Crystal  Symmetry  expt.  Method  Volume [A^3/atom]
Ca3GeN3  R-3  -  r²SCAN  16
Zn$_{2}$GeSiN$_{4}$  #4  -  HSE06  11
Ca$_{9}$Ba$_{17}$NaO$_{27}$  #8  -  PBE0  18
Bi2Ti4O11  C2/m  volume 12.24 Å³/atom (diffraction)  r²SCAN  12
Ag$_{8}$LuLa$_{7}$O$_{16}$  #2  -  r²SCANh  19
In$_{8}$CdCu$_{7}$Te$_{16}$  #82  -  HSEsol  30
Ir$_{5}$Cr  #12  -  r²SCAN  14
perovskite VErO$_{3}$  -  -  HSE06  11
Mo$_{8}$Eu$_{4}$CaCs$_{3}$O$_{32}$  #1  -  r²SCAN  16
BiYCaS$_{4}$  #10  -  r²SCAN+rVV10  25
AuPd$_{23}$Sr$_{8}$O$_{32}$  #119  -  r²SCAN  13
Na2Rh12Ge7  P-6  -  r²SCAN  15